Computed values

Task: estimate the rev-vdW-DF2 result for alpha-PbO (space group P4/nmm).
Answer: lattice parameter a 4.033 Å, unit cell dimension c 5.043 Å, crystallographic density Dx 9.040 g/cm^3, mean NN distance 2.341 Å and average bond length from Pb to its 4 closest atoms 2.341 Å
Experiment gives it a = 3.968, c = 4.999 Å (77 K, diffraction) and a density of 9350 kg/m³, or 9.35 g/cm³ (red, 298 K).

Q: What does PBE give for Br substituting for O (site 3 of 4) in Re2MoO9 (space group Cmmm) (1 in 18) (remark: doubtful)?
A: The substitutional energy is 5.44 eV.

Q: What does HSE06@PBE give for a nanosheet of BiSb3Se3Te3 (space group Cm, no. 8) (1 layer thick) (remark: doubtful)?
A: The E_vac − E_CBM is 4.06 eV.

Q: What does PBEsol give for In2HfSiO7 (space group Cm, no. 8)?
A: The average bond length from Hf to its 5 closest atoms is 2.007 Å and the average bond length from Si to its 5 closest atoms is 1.891 Å.

Q: What does PBE+D3(BJ) give for antimony incorporated on the tellurium sublattice in ordered WSe1.5Te0.5 (space group P3m1, no. 156) (site fraction 1/4)?
A: The lattice parameter a is 3.325 Å, the unit cell dimension c is 13.04 Å, the average distance from the impurity site to the 3 nearest atoms is 2.780 Å and the change in average atomic volume is -0.414 %.

Task: estimate the PET-OMat-S (machine-learned potential) result for ordered Hg0.5Zn0.5S (space group P3m1, no. 156).
Answer: frequency of the lowest Γ-point optical mode (negative values denote imaginary frequencies) 44.19 cm-1

Task: estimate the PBEsol result for the MoCoSi (110) surface (space group F-43m, no. 216) (d_slab = 7.8 Å).
Answer: IP 4.86 eV

Q: What does r2SCAN give for a neutral nitrogen vacancy (site 1 of 8) in ordered Si0.5Ge2.5N4 (space group Pm, no. 6) (28-atom supercell, elemental reference states)?
A: The defect formation enthalpy ΔHf is 2.97 eV.

Q: What does r2SCAN give for a (010)-oriented slab of WMo2 (around 9 Å thick, {110} surface in the parent cubic setting)?
A: The electronic DOS in a window of about ±0.2 eV centered on the Fermi energy is 0.827 states/eV per atom.

Q: What does HSE06 give for chromium incorporated on the tin sublattice in Cd2Sn2GeO8 (space group P-1, no. 2) (site fraction 1/4) (remark: doubtful)?
A: The calculated maximum gap around the Fermi energy is 2.189 eV.

Q: What does PET-MAD-S 1.6 (machine-learned potential) give for SrLa (space group P-6m2, no. 187)?
A: The elastic modulus C44 is 8.98 GPa.

Task: estimate the PBE result for ordered AlP0.5As0.5 (space group Cm, no. 8).
Answer: lattice parameter a 6.876 Å, b lattice parameter 3.974 Å, unit cell dimension c 6.879 Å, crystallographic density Dx 2.995 g/cm^3, mean NN distance 2.410 Å and average bond length from Al to its 4 closest atoms 2.433 Å

Task: estimate the LDA result for Ag substituting for Cu (site 3 of 3) in η2-AlCu (space group C2/m) (1 in 15).
Answer: substitutional energy 0.59 eV

Q: What does PET-OMat-S (machine-learned potential) give for a neutral niobium vacancy in TaNb2Ru9 (space group P4/mmm, no. 123) (24-atom supercell, elemental reference states)?
A: The defect formation enthalpy ΔHf is 4.07 eV.

Q: What does PBEsol give for the TiWAl4 (010) surface (space group Amm2, no. 38) (d_slab = 7.6 Å)?
A: The electronic DOS in a window of about ±0.2 eV centered on the Fermi energy is 0.726 states/eV per atom.

Q: What does PBE give for the wurtzite InN (11-20) surface (d_slab = 9.0 Å)?
A: The IP is 5.33 eV.